Within r²SCAN+rVV10, SbPSe3 (space group Cc) is found to have a total magnetic moment per atom of 0.00 μB/atom.

CuAs2 (space group Pa-3) was studied in r2SCAN, where its total magnetic moment per atom equals 0.00 μB/atom.

Within r²SCAN+rVV10, Li2Br3(ClO4) (space group P2) is found to have a mass density of 2.88 g cm⁻³, an E_hull (compound itself excluded from the hull) of 102 meV/atom and a cohesive energy Ec of 2.74 eV/atom.

Within r²SCAN+rVV10, Tl2Cu2Hf3Se8 (space group C2/m) is found to have a mean atomic volume of 24.0 A^3/atom.

NaLi3F4 (space group I4/mmm) was studied in r²SCAN+U, where its E_f equals -3.07 eV/atom.

Within r2SCAN, Na2PdCl4 (space group C2/m) (spin polarization neglected) is found to have an E_f of -1.47 eV/atom.

stibiocolumbite (NbSbO4) was studied in PBEsol, where its total magnetic moment per atom equals 0.00 μB/atom.

Ca(IO3)2 (space group P21/c) was studied in r²SCAN+rVV10, where its mass density equals 4.71 g cm⁻³ and its cohesive energy Ec equals 3.61 eV/atom. Experiment gives Ca(IO3)2 (monoclinic, P21/c) a density of 4.519 g/cm³ (288 K).

Li5Pt2P2 (space group R-3m) was studied in r2SCAN, where its total magnetic moment per atom equals 0.00 μB/atom.

Within r2SCAN, MnP-type ZrTe (space group Pnma) is found to have a mean atomic volume of 24.8 A^3/atom. In the lab, it shows a volume of 24.20 Å³/atom (293 K, diffraction).

Within PBEsol, SrPbF6 (space group R-3) (window: 120 400) is found to have a frequency of the most intense Raman mode in the 120–400 cm⁻¹ range of 211 1/cm, a differential Raman cross-section per unit volume of the most intense peak between 120 and 400 cm⁻¹ of 132.8 10⁻⁹ per cm and steradian, a total Raman dS/dΩ (non-LO modes, 120–400 cm⁻¹) of 236.9 10⁻⁹ per cm and steradian, an area of the most intense Raman band in the 120–400 cm⁻¹ range as a percentage of the full-spectrum area of 16 % and a maximum zone-center phonon frequency without the nonanalytic correction of 502 1/cm.

Within r2SCAN, RbAu3 (space group P-62m) is found to have a total magnetic moment per atom of 0.00 μB/atom.